When tetragonal intermetallic MnAu4Mg3 [#139] is calculated with r²SCAN, the total magnetic moment per atom is 0.53 μ_B/atom.
When ScTe3 [Cmcm] is calculated with r2SCAN+D3(BJ), the formation energy is -0.83 eV per atom.
When orthorhombic intermetallic Ni3Ag [#25] is calculated with r²SCAN, the formation energy is 0.28 eV per atom.
We ran PET-OMat-S (machine-learned potential) on orthorhombic intermetallic NdNiAl2 [#63] (uniaxial strain ∥ [001]: -1%) and found that its volume is 19.0 Å³/atom.
We ran PBEsol+DMFT on tetragonal intermetallic Co9ZnGa2 [#123] (-1.5% biaxial strain parallel to (001)) and found that its max. long-lived d moment (PM state) is 0.788 μB, its maximum instantaneous local moment of a d shell is 1.567 μB and its m*/m_band is 2.364.
When orthorhombic Ba2LaAcO4Br2 [#38] is calculated with PBEsol, the volume is 23.9 Å³/atom.
When orthorhombic intermetallic Cu4AgGa [#65] is calculated with HSE06, the volume is 13.5 Å³/atom.
We ran PBEsol on tetragonal Sn3SiO8 [#121] (remark: doubtful) and found that its harmonic average of the effective mass of holes over crystal directions is 6.648 m0.
When rhombohedral intermetallic PtBiSn6 [#148] is calculated with PBEsol, the volume is 26.6 Å³/atom.
When Fe3CoMnNi [P4mm] (+1.6% biaxial strain in the (001) plane, other dimensions held) is calculated with MEAM (force field), the elastic strain energy is 6.511 meV atom⁻¹ and the mean in-plane normal stress in the tension-positive convention is 5.346 GPa.
We ran MVS on cubic intermetallic MnGa4 [#229] (remark: not the ground state) and found that its average DOS within approximately ±0.2 eV of the Fermi level is 0.365 states/eV per atom, its DOS spin polarization near EF is 70.97 % and its largest local magnetic moment (spin contribution) is 1.112 μB. Measurements on it find an ordered moment of 0.8 μB (cubic PtHg4 type, for Mn, 1.5 K, neutron powder diffraction).
When rhombohedral intermetallic MoPd3 [#166] is calculated with r2SCAN+rVV10, the volume is 14.8 Å³/atom.
We ran optB88-vdW on RbGeO [I4/mmm] (at 2 GPa) and found that its average DOS within approximately ±0.2 eV of the Fermi level is 0.192 states/eV per atom.
We ran HSE06 on Sc2CoAs [Amm2] (remark: without LO-TO splitting) and found that its highest-frequency Γ mode without LO–TO splitting is 275 cm⁻¹.
When Nb2Pb [I4/mmm] is calculated with PBEsol, the volume is 19.4 Å³/atom.
When hexagonal zirconium ruthenium aluminum carbide Zr4RuAlC2 [#187] (at 8 GPa) is calculated with PET-MAD-S 1.6 (machine-learned potential), the volume is 15.7 Å³/atom.
When monoclinic scandium hafnium niobium carbide ScHf2NbC4 [#10] is calculated with PBEsol, the average DOS within approximately ±0.2 eV of the Fermi level is 0.162 states/eV per atom.
When Pb5HgS3Te3 [P3m1] is calculated with r²SCAN, the volume is 29.8 Å³/atom.
When L12 Pt3Ag is calculated with vdW-DF3-opt2, the volume is 15.6 Å³/atom. In the lab, Pt3Ag (Pm-3m) shows a volume of 14.83 Å³/atom (diffraction).
When Sn5Ge3Pb4 [P3m1] is calculated with r²SCAN, the formation energy is 0.16 eV per atom.
We ran r²SCAN on orthorhombic vanadium nickel silicide VNiSi [#62] and found that its volume is 12.0 Å³/atom.
We ran AM05 on Au4Ge [I4/m] (on the lattice of Au4Sn) and found that its average DOS within approximately ±0.2 eV of the Fermi level is 0.366 states/eV per atom.
We ran rev-vdW-DF2 on AsS2 [C2/m] and found that its shortest As nearest-neighbor distance is 2.269 angstrom.
We ran HSE06+D3(BJ) on C51H33Cl3O4S4 [P1] (at 2 GPa) (remark: doubtful: the cell isn't fully relaxed) and found that its electron effective mass is 4.56 m0.